Simulation summary

SevenNet-l3i5 (machine-learned potential) predicts that MoN2Nb in P3m1 has a formation energy of -0.70 eV/atom. r²SCAN gives Ag2F6Pt in P-3m1 a formation energy of -1.43 eV/atom. Experiment gives Br3CdCs (P63/mmc) a formation enthalpy of -743 kJ/mol, or -1.54 eV/atom (powder, 298.1 K, solution calorimetry). MS2 predicts that cubic Br3CdCs has a formation energy of -1.38 eV/atom. In experiments on OZn (P63mc), the formation enthalpy is -350 kJ/mol (wurtzite, 300 K). PBE+D3(BJ) predicts that OZn has a formation energy of -1.45 eV/atom. LAK predicts that Y3Al2InN6 in P31m has a formation energy of -1.26 eV/atom. PET-OMat-S (machine-learned potential) gives PdPtSi2 in Pmc21 a formation energy of -0.60 eV/atom. RPBE gives AlGa2P3 in Cmc21 (Cmc21-ordered, unlike-pair fraction 33%) (remark: doubtful: it includes the strain energy of another functional's geometry) a formation energy of -0.47 eV/atom. When O5Ta2 (β) is measured, the formation enthalpy is -489 kcal/mol (powder, 298.15 K, combustion bomb calorimetry). GGA-PBE gives O5Ta2 in I4/mmm a formation energy of -2.86 eV/atom.